Calculated properties

When CdMg3S2Se2 (space group Cmm2) (+1.5% biaxial strain in the (001) plane) is calculated with HSE06@PBE, the theoretical smallest direct gap is 3.145 eV. We ran LDA on TaSbO5 (space group Cmmm) (at 20 GPa) and found that its theoretical smallest direct gap is 0.897 eV. We ran HSE06@PBE on monoclinic ordered In<sub>0.5</sub>Ga<sub>0.5</sub>N (space group Cm, no. 8) and found that its theoretical smallest direct gap is 1.514 eV. In the lab, In0.5Ga0.5N (alloy, wurtzite, P63mc) shows a band gap of 1.75 eV (film, 295 K, optical absorption). When Sc3InGa2N6 (space group P3m1) (-1.2% biaxial strain in the (0001) plane) is calculated with r2SCANh, the theoretical smallest direct gap is 2.608 eV. We ran GW (G₀W₀@PBE) on zinc-blende GaN (space group F-43m, no. 216) and found that its theoretical smallest direct gap is 2.739 eV. Measurements on it find a band gap of 3.3 eV (cubic). When trigonal ordered Sn<sub>0.2</sub>Si<sub>0.8</sub>C (space group P3m1, no. 156) (ε_[11-20] = +3%, uniaxial) is calculated with HSE06@PBE, the theoretical smallest direct gap is 3.505 eV. We ran GGA-PBEsol on monoclinic cesium bisulfate and found that its theoretical smallest direct gap is 5.653 eV. We ran GGA-PBEsol on rhombohedral ordered PbSe<sub>0.5</sub>Te<sub>0.5</sub> (space group R-3m, no. 166) (+2% biaxial (0001) strain at constant perpendicular cell length) and found that its theoretical smallest direct gap is 0.516 eV. As measured, unstrained PbSe0.5Te0.5 (alloy, Fm-3m) has a band gap of 0.3 eV (300 K, optical gap). When orthorhombic SrPbCd<sub>4</sub>O<sub>6</sub> (space group Cmmm, no. 65) is calculated with r2SCAN+rVV10, the theoretical smallest direct gap is 1.653 eV. When orthorhombic BeIBr (space group Ima2, no. 46) ((001) in-plane biaxial strain of -1.2%) is calculated with HSE06@PBE, the theoretical smallest direct gap is 5.489 eV. When monoclinic In<sub>2</sub>GaN<sub>3</sub> (space group Cm, no. 8) is calculated with HSEsol, the theoretical smallest direct gap is 0.998 eV. When Hf3ZrS6Se2 (space group Pm) is calculated with r2SCAN+rVV10, the theoretical smallest direct gap is 0.950 eV. When trigonal InGa<sub>5</sub>P<sub>6</sub> (space group P3m1, no. 156) is calculated with PBE0@PBE, the theoretical smallest direct gap is 2.358 eV. We ran HSE06@PBE on cubic perovskite LiTaO<sub>3</sub> and found that its theoretical smallest direct gap is 4.925 eV. When LiTaO3 (R3c) is measured, the smallest direct gap is 4.9 eV (298 K). When rhombohedral AgZn<sub>3</sub>SbO<sub>6</sub> (space group R-3c, no. 167) is calculated with GGA-PBEsol, the theoretical smallest direct gap is 0.465 eV. When hexagonal TlScS<sub>2</sub> (space group P6<sub>3</sub>/mmc, no. 194) (+2% biaxial (0001) strain at constant perpendicular cell length) is calculated with HSE06, the theoretical smallest direct gap is 2.527 eV. When orthorhombic ordered Sn<sub>0.375</sub>Si<sub>0.625</sub> (space group Cmm2, no. 35) (+2% [100] uniaxial strain, lateral dimensions fixed) is calculated with HSE06, the theoretical smallest direct gap is 0.409 eV. We ran r²SCAN on CdZnTe2 (space group Pmn21) (-1% biaxial strain in the (001) plane) and found that its theoretical smallest direct gap is 1.369 eV. We ran GW (G₀W₀@PBE) on rhombohedral LaOF and found that its theoretical smallest direct gap is 7.037 eV. When tetragonal Ba<sub>2</sub>ScNbO<sub>6</sub> (space group P4/mmm, no. 123) (under an applied pressure of 7.5 GPa) is calculated with HSEsol, the theoretical smallest direct gap is 1.883 eV. We ran GW (G₀W₀@PBE) on cubic perovskite BaTiO<sub>3</sub> ((110) in-plane biaxial strain of -1.5%) and found that its theoretical smallest direct gap is 3.071 eV. When unstrained BaTiO3 (Pm-3m) is measured, the band gap is 3.41 eV (thermal gap from high-temperature equilibrium conductivity (above 600 C), conductivity minimum vs PO2). When monoclinic SnWO<sub>5</sub> (space group Pm, no. 6) is calculated with RPBE, the theoretical smallest direct gap is 0.916 eV. When trigonal ordered Mg<sub>0.5</sub>Zn<sub>0.5</sub>O (space group P-3m1, no. 164) (+2.4% [11-20] uniaxial strain, lateral dimensions fixed) is calculated with GGA-PBEsol, the theoretical smallest direct gap is 1.786 eV. Measurements on Mg0.5Zn0.5O (alloy, P63mc) find a band gap of 4.5 eV (film). When BaHgO2 (space group R-3m) (+2.4% uniaxial strain along [1-100], other dimensions held) is calculated with HSE06@PBE, the theoretical smallest direct gap is 4.207 eV. We ran PBE0@PBE on rhombohedral NaBiSe<sub>2</sub> (space group R-3m, no. 166) and found that its theoretical smallest direct gap is 2.423 eV. We ran mBJ on cubic PbSn<sub>3</sub>O<sub>4</sub>H<sub>6</sub> (space group Fm-3m, no. 225) (under an applied pressure of 12 GPa) and found that its theoretical smallest direct gap is 1.229 eV. We ran LDA on orthorhombic MgGaScO<sub>4</sub> (space group Imma, no. 74) (lattice parameters set to MgGaAlO<sub>4</sub> values) and found that its theoretical smallest direct gap is 3.861 eV. When tetragonal HfSiO<sub>4</sub> (space group P-42<sub>1</sub>m, no. 113) is calculated with PBE0, the theoretical smallest direct gap is 5.605 eV. When cubic TiGe (space group F-43m, no. 216) (lattice parameters set to PbGe values) is calculated with GGA-PBE, the theoretical smallest direct gap is 0.453 eV. When orthorhombic Tl<sub>2</sub>NCl (space group Pmn2<sub>1</sub>, no. 31) (lattice parameters set to In<sub>2</sub>NCl values) is calculated with LDA, the theoretical smallest direct gap is 0.266 eV. When orthorhombic Al<sub>8</sub>PAs<sub>6</sub>Sb (space group Pmm2, no. 25) is calculated with GGA-PBEsol, the theoretical smallest direct gap is 0.873 eV. When SiC2 (space group P-3m1) is calculated with GGA-PBEsol (remark: doubtful: the gap is so narrow that the bands may be crossed or inverted), the theoretical smallest direct gap is 2.015 eV.